Computed values

## NaRbF2 (R-3m)
PBE0@PBE results
calculated smallest direct gap: 8.746 eV

## Sc3InN4 (Cmmm)
PBE results
bulk modulus: 189 GPa

## H12CuSnN2O6 (P-1), +3% biaxial strain in the (100) plane
PBEsol+D3 results
remark: doubtful
direction-averaged hole mass m_h (harmonic mean): 3.370 m_0

## Cu4V4NbP4 (I4/m)
PBE results
largest single-site spin moment (m_max): 0.010 μB

## Ni2Hf3Si3 (Cmcm), (001) in-plane biaxial strain of +1.5%
PET-OMat-S (machine-learned potential) results
ΔE vs. the undeformed cell: 6.500 meV/atom
mean in-plane stress σ_∥ (positive = tensile): 4.441 GPa

## Mg5S4Se (Cm)
WC results
CBM effective mass: 0.23 m_0

## HgZnF3 (R-3c)
PBEsol results
remark: without LO-TO splitting
highest Γ-point phonon frequency: 476 cm^-1

## orthorhombic NiGe
PET-OMat-S (machine-learned potential) results
mean atomic volume: 13.6 Å^3/atom
observed: volume 13.40 Å³/atom (diffraction)

## Zn4S3O (P3m1)
HSE06 results
calculated smallest direct gap: 2.031 eV

## Tl3F2Br (P-6m2)
PBE results
mean atomic volume: 27.1 Å^3/atom

## diamond (C), (001) in-plane biaxial strain of +2%, no out-of-plane cell relaxation
GFN1-xTB (tight binding) results
remark: without LO-TO splitting
highest Γ-point phonon frequency: 1273 cm^-1
observed: unstrained C (diamond, Fd-3m): highest zone-centre phonon 1332 cm⁻¹ (single crystal, T2g, Raman)

## β-Hf
PBEsol results
ρ_calc: 13.85 g/cm^3
average nearest-neighbour interatomic distance: 3.029 Å
a: 3.498 Å
average nearest-neighbor distance at the 8-coordinate Hf site: 3.029 Å
observed: density 12.61 g/cm³ (bcc, 2273 K), a = 3.62 Å (β, cubic, high-temperature phase, stable above 2033 K)

## CaMnSiO5 (C2/c)
r2SCAN results
net magnetic moment μ: 0.37 Bohr magnetons per atom

## AlScYN3 (Cm)
PBE results
direction-averaged hole mass m_h (harmonic mean): 0.415 m_0

## GeBi2Te4 (R-3m)
HSE06 results
calculated band-gap energy: 0.92 eV
observed: band gap 0.18 eV

## Te2V2O9 (Fdd2), (001) in-plane biaxial strain of -1.5%
r2SCAN results
calculated band-gap energy: 2.32 eV
observed: Te2V2O9 (Fdd2): optical gap 2.0 eV (roughly, from the cutoff near 620 nm, at an unstated temperature, by optical transmission, on a single crystal)

## Ti2YKO6 (Amm2), at the lattice parameters of KYHf2O6
HSEsol results
calculated smallest direct gap: 4.379 eV

## AlGaN2 (P3m1), (11-20) in-plane biaxial strain of -1.5%
PBE results
remark: without LO-TO splitting
highest Γ-point phonon frequency: 706 cm^-1

## BaSnP2O8 (C2/m)
PBE results
d_min(Sn–first shell): 2.030 Å
maximum distance from Sn to its first-shell neighbors: 2.083 Å

## AgScSTe (Pmm2)
PBEsol results
mean atomic volume: 22.2 Å^3/atom

## Ga4Sb3As (P-43m), -2% [001] uniaxial strain
PBEsol results
near-Fermi-level density of states (DOS, window half-width ≈ 0.2 eV): 0.020 states/eV per atom
ΔE vs. the undeformed cell: 2.066 meV/atom
uniaxial stress (+ tensile, − compressive): -1.159 GPa

## GaAlP2 (P-4m2), +1.5% uniaxial strain along [100]
WC results
mean atomic volume: 20.5 Å^3/atom

## Sn5CdO6 (Cm)
MACE-MPA-0+D3(BJ) (machine-learned potential) results
lowest optical-branch frequency at the BZ center (negative for an imaginary mode): 44.13 cm^-1

## SnSi3CGe3 (Cm), (001) in-plane biaxial strain of -2.25%
GLLB-SC results
direction-averaged hole mass m_h (harmonic mean): 0.188 m_0

## LiPO3 (R3m)
PBE+D3 results
calculated band-gap energy: 2.67 eV

## Mg3HgS2Se2 (Pmm2)
PBEsol results
CBM effective mass: 0.18 m_0

## Al6SbAs5 (P3m1)
HSE06@PBE results
calculated smallest direct gap: 1.589 eV

## SnCu2Ag (P-6m2), (0001) in-plane biaxial strain of +1.6%
PBEsol results
near-Fermi-level density of states (DOS, window half-width ≈ 0.2 eV): 0.409 states/eV per atom
mean Fermi velocity ⟨v_F⟩: 9.398 10⁵ m/s
ΔE vs. the undeformed cell: 4.282 meV/atom
mean in-plane stress σ_∥ (positive = tensile): 2.260 GPa

## HgSn2SeTe2 (P-3m1), (0001) in-plane biaxial strain of -1%
PBE results
mean atomic volume: 29.6 Å^3/atom

## C15 ZrZn2 (Fd-3m)
PBE results
near-Fermi-level density of states (DOS, window half-width ≈ 0.2 eV): 1.270 states/eV per atom

## MoHfN2 (P3m1)
PBEsol results
a: 2.938 Å
cell length c: 17.17 Å
ρ_calc: 11.74 g/cm^3
average nearest-neighbour interatomic distance: 2.210 Å
d_min(Mo–first shell): 2.186 Å
maximum distance from Mo to its first-shell neighbors: 2.198 Å

## Ba3SiSe (P3m1)
r2SCAN results
mean atomic volume: 39.2 Å^3/atom